Simulation summary

KCdSb (potassium cadmium antimonide) (space group P4/nmm), uniaxial [110] strain of +0.75%; AM05 (remark: without LO-TO splitting); highest phonon wavenumber at q = 0 (without LO–TO splitting): 142 cm^-1
PtSSe, sheet, -0.8% biaxial strain in its plane; GFN1-xTB (tight binding) (remark: without LO-TO splitting); highest phonon wavenumber at q = 0 (without LO–TO splitting): 301 cm^-1
Cs2PdI6 (cesium palladium iodide) (space group I4/mmm), -0.5% (001) biaxial strain; PBEsol (remark: without LO-TO splitting); highest phonon wavenumber at q = 0 (without LO–TO splitting): 212 cm^-1
ZrGeO4 (space group I-4m2), at 6 GPa; PBEsol (remark: without LO-TO splitting); highest phonon wavenumber at q = 0 (without LO–TO splitting): 750 cm^-1; vs measured: ZrGeO4 (I41/a) at ambient pressure: highest zone-centre phonon = 802 cm⁻¹ (powder, Raman spectroscopy)